First-principles data

## Ir10WTa in C2/m
PBEsol results
remark: without LO-TO splitting
ω_max(Γ): 212 cm⁻¹

## Ni2RhTa in P4/mmm
PBEsol results
remark: without LO-TO splitting
ω_max(Γ): 257 cm⁻¹

## RuO2 in P42/mnm, +1.5% biaxial strain in the (110) plane
r2SCAN results
remark: without LO-TO splitting
ω_max(Γ): 696 cm⁻¹
lab value: unstrained RuO2 (rutile, P42/mnm): highest zone-centre phonon 716 cm⁻¹ (single crystal, B2g, highest of Raman-active modes only, Raman scattering)

## La2MgSiO6 in C2/m, on the lattice of MgLa2TiO6
r2SCAN results
remark: without LO-TO splitting
ω_max(Γ): 675 cm⁻¹

## AlScN2 in P4/mmm
PBEsol results
remark: without LO-TO splitting
ω_max(Γ): 630 cm⁻¹

## In2Si2O7 in C2/m, -1.6% uniaxial strain along [010]
r2SCAN results
remark: without LO-TO splitting
ω_max(Γ): 1148 cm⁻¹
lab value: unstrained In2Si2O7 (C2/m): highest zone-centre phonon 1175 cm⁻¹ (infrared spectroscopy)

## Ca3SrS4 in P4/mmm, +1.5% uniaxial strain along [110]
r2SCAN results
remark: without LO-TO splitting
ω_max(Γ): 294 cm⁻¹

## Sc3Pb in P63/mmc
r2SCAN results
remark: without LO-TO splitting
ω_max(Γ): 238 cm⁻¹